Calculated properties

Within r2SCAN+rVV10, ZnAl$_2$Te$_4$ (P$\bar{4}$m2) is found to have a formation energy from the elements of -0.45 eV/atom.
Within r2SCAN, Cu$_3$PdO$_4$ (P2/m) is found to have a theoretical density of 6.70 g/cm³, a formation energy with respect to competing phases of 3 meV atom⁻¹, a cohesive energy per atom of 4.12 eV/atom and a DOS at E$_F$ of 0.03 per eV per atom.
CoRh (P6$_3$/mmc) was studied in PBEsol, where its mean atomic volume equals 12.2 A^3/atom.
Rb$_2$Ag$_2$HfSe$_4$ (C222) was studied in r2SCAN+rVV10, where its formation energy from the elements equals -1.11 eV/atom.
cubic double perovskite Sr$_2$ScTaO$_6$ was studied in r2SCAN, where its theoretical density equals 6.23 g/cm³, its formation energy with respect to competing phases equals 20 meV atom⁻¹ and its cohesive energy per atom equals 6.74 eV/atom.
MnCo2 (I4/mmm) was studied in r2SCAN, where its theoretical density equals 8.13 g/cm³, its formation energy with respect to competing phases equals -51 meV atom⁻¹, its cohesive energy per atom equals 4.37 eV/atom and its DOS at E$_F$ equals 0.34 per eV per atom.
Cs$_5$CuAs$_2$ (R$\bar{3}$m) was studied in r2SCAN+rVV10, where its formation energy with respect to competing phases equals -18 meV atom⁻¹.
Within HSE06, trigonal K$_{1.5}$Na$_{0.5}$SeO$_4$ is found to have a formation energy from the elements of -1.43 eV/atom.
Li2Mg3Pb2 (Ibam) was studied in r2SCAN, where its formation energy from the elements equals -0.26 eV/atom.
TiNi$_3$P (P4/nmm) was studied in r2SCAN+rVV10 (remark: the magnetic order is undecided), where its total magnetic moment per atom equals 0.00 μ_B/atom.
CoAs$_2$ (P2$_1$/c) was studied in PBE, where its mean atomic volume equals 15.7 A^3/atom. In the lab, it shows a volume of 15.42 Å³/atom (diffraction).
Within vdW-DF3-opt2, AgAuTe$_4$ (P2/c) is found to have a calculated bandgap of 0.00 eV. Experiment gives AgAuTe4 (P2/c) a band gap of 0 eV (metallic, no gap).
SbBO$_4$ (I4$_1$/a) was studied in r2SCAN, where its calculated direct band gap equals 1.76 eV.
Hg$_2$GeSe$_4$ (I$\bar{4}$) was studied in r2SCAN+rVV10, where its theoretical density equals 7.10 g/cm³, its formation energy with respect to competing phases equals -13 meV atom⁻¹ and its cohesive energy per atom equals 2.62 eV/atom. In the lab, it shows a density of 7.2 g/cm³ (tetragonal, low-temperature modification, calculated from X-ray cell).
Within r2SCAN, NaOCN (R3m) is found to have a calculated direct band gap of 5.17 eV.
ScTi2AlGe (P4/nmm) was studied in PBE, where its calculated bandgap equals 0.00 eV.
Within r2SCAN, Cs$_2$MnRhH$_6$ (C2/m) is found to have a Bader charge on H of -0.43 e.
Within r2SCAN, GdAgCuI$_5$ (P2$_1$) is found to have a total magnetic moment per atom of 0.88 μ_B/atom.
Within r2SCAN, LuPt$_2$Si (Pnma) is found to have a modulus of rigidity (G) of 64.3 GPa and a modulus of elasticity of 171 GPa.
Within r2SCAN, Ni$_8$Os$_6$Be$_{15}$ (Fm$\bar{3}$m) is found to have a mean atomic volume of 9.4 A^3/atom.
Within PBEsol+DMFT at 600 K with a fixed double counting, paramagnetic, Ti$_2$Ni$_2$Sn (P4$_2$/mnm) is found to have a paramagnetic DMFT band gap of 0.0 eV, a DMFT mass enhancement of 1.2, a Sommerfeld coefficient γ per formula unit from DMFT of 8.3 mJ/(mol K²), a largest single-axis instantaneous local moment from dynamical mean-field theory of 1.64 Bohr magnetons and a largest PM-state long-lived site magnetic moment along one axis calculated with DMFT of 0.1 Bohr magnetons.
LuAu$_3$Cl$_6$ (R$\bar{3}$) was studied in r2SCAN, where its calculated direct band gap equals 2.56 eV.
Within r2SCAN, TiRe$_2$Os (Cmcm) is found to have a theoretical density of 16.94 g/cm³, a formation energy with respect to competing phases of 321 meV atom⁻¹, a cohesive energy per atom of 7.06 eV/atom and a DOS at E$_F$ of 0.83 per eV per atom.
BeH$_2$B$_2$O$_5$ (P1) was studied in r2SCAN0, where its total magnetic moment per atom equals 0.00 μ_B/atom.